DFT results

When a sheet of 3R-MoS2 (5 monolayers) is calculated with RPBE (remark: doubtful), the ionization potential (IP) is 4.92 eV. Experiment gives MoS2 (2H monolayer, P63/mmc) an ionisation energy of 6.02 eV (monolayer, UPS).

We ran r²SCAN on MgCdZn2S4(11-20) (P3m1) (7.8 Å slab) and found that its ionization potential (IP) is 6.40 eV.

We ran PBE on GaAlPSb(11-20) (R3m) (4.1 Å slab) and found that its ionization potential (IP) is 4.72 eV.

When TiSnO4(010) (Cmmm) (13.3 Å slab) is calculated with PBEsol, the ionization potential (IP) is 7.33 eV.

When the (100) surface of BaBiO2Br (I4mm) (6.1 Å film) is calculated with PBEsol, the ionization potential (IP) is 4.73 eV.

When ordered Si0.5Ge0.5(100) (I-4m2) (d_slab = 5.9 Å, hydrogen termination) is calculated with PW91, the ionization potential (IP) is 4.69 eV.

When rocksalt LiBr(001) (Fm-3m) (16.5 Å slab) is calculated with PBE, the ionization potential (IP) is 6.63 eV.

When a sheet of MoSeTe (Cm) (2 layers) is calculated with rev-vdW-DF2 (remark: doubtful), the ionization potential (IP) is 5.10 eV.

When cubic Ba2YTaO6(110) (8.9 Å slab) is calculated with r²SCAN, the ionization potential (IP) is 5.47 eV.

We ran HSE03 on ordered Cd0.5Zn0.5O(11-20) (P3m1) (5.1 Å slab) and found that its ionization potential (IP) is 6.47 eV.

We ran LDA on InGa2As3(010) (Imm2) (12.2 Å slab) and found that its ionization potential (IP) is 5.07 eV.

We ran PBEsol on a (110) film of CdSe (about 8 Å thick, with S for the outermost Se) and found that its ionization potential (IP) is 5.26 eV.

We ran vdW-DF-C09 on Cd5S2SeTe2(11-20) (R3m) (4.3 Å slab) and found that its ionization potential (IP) is 5.62 eV.

When ZrNF(001) (P2_1/c) (5.3 Å slab) is calculated with HSE06@PBE, the ionization potential (IP) is 3.58 eV.

When GaAl2Sb3(11-20) (P3m1) (8.7 Å slab) is calculated with PBE, the ionization potential (IP) is 4.74 eV.

When rocksalt GeTe(100) (6.0 Å slab) is calculated with r²SCAN (remark: doubtful: the cells may differ in a second way, such as a distortion that only some of them made, so their differences needn't come from the stated change), the ionization potential (IP) is 3.98 eV.

We ran PBE on ordered Hg0.8Zn0.2Se(11-20) (R3m) (6.5 Å slab) and found that its ionization potential (IP) is 5.42 eV.

We ran HSEsol on a sheet of NaBiCl4 (C2/m) (1L) and found that its ionization potential (IP) is 8.31 eV.

When a sheet of AuAsP2Se7 (C2) (1L) is calculated with LDA (remark: doubtful), the ionization potential (IP) is 5.10 eV.

When Si(111) (d_slab = 9.5 Å, hydrogen termination) is calculated with PBE, the ionization potential (IP) is 4.84 eV.

We ran PBE on PbGe(110) (F-43m) (4.6 Å slab) and found that its ionization potential (IP) is 4.32 eV.

We ran PBE0@PBE on a sheet of 3R-WS2 (R3m) (2 layers) (remark: doubtful) and found that its ionization potential (IP) is 5.79 eV. Experimentally, WS2 (R3m) has an ionisation energy of 5.74 eV (film, 1 layer).

We ran LDA on a sheet of Sn3SSe5 (P31m) (2 layers) (remark: doubtful) and found that its ionization potential (IP) is 6.32 eV.

When a sheet of CuCl (P4_2/ncm) (4 monolayers) is calculated with LDA, the ionization potential (IP) is 6.09 eV.